Simulation summary

Crystal; Space group; System; experimental value; Functional; Remark; Volume [Å³ per atom]
AgI₃; R-3m, No. 166; -; -; DFT (r2SCAN); -; 40
TiMoGe4; F222; -; -; SevenNet-l3i5 (machine-learned potential); -; 16
Pt3Al; Pm-3m; -; -; DFT (LDA); -; 14
monoclinic Pt₃Si; -; biaxial ε∥ = -1%, (100) plane; -; PET-OMat-S (machine-learned potential); -; 15
Nb6FeSb2; P-62m; -; -; hybrid DFT (HSE06); -; 18
Ba₂LuBiO₆; P4/mmm, No. 123; P4/mmm ordering, 67% unlike pairs; -; DFT (r2SCAN); -; 16
HfTiNb2Si4; Pmmm; -; -; DFT (r2SCAN); -; 16
TlAu₂BiCl₆; R-3, No. 148; -; -; DFT-PBEsol; doubtful: it relaxed to a cell whose proportions differ from the given one's by over 8%; 30
Mg₃GaN₃; P6₃/mmc, No. 194; -; -; OFR2; -; 14
CuSiP₂; Ima2, No. 46; -; -; SG4; -; 17
In3AlGa2P3Sb3; P31m; P31m order with 33% unlike pairs; -; DFT-PBEsol; -; 27
hexagonal Ge₂Bi₂Te₅; P-3m1, No. 164; biaxial ε∥ = -0.8%, (0001) plane; -; DFT (LDA); -; 30
antiperovskite Sc₃InN; -; under 1.5 GPa; Sc3InN (Pm-3m) at ambient pressure: volume 17.60 Å³/atom (diffraction); LAK; -; 18
Au₂CdGeS₄; Pmn2₁, No. 31; biaxial ε∥ = -0.8%, (100) plane; -; DFT (r2SCAN); -; 23
TaNb3P4; P21/m; at 3 GPa; -; r2SCAN+rVV10; -; 16
RbNaBi₂Ti₄O₁₂; Amm2, No. 38; -; -; hybrid DFT (HSE06); -; 13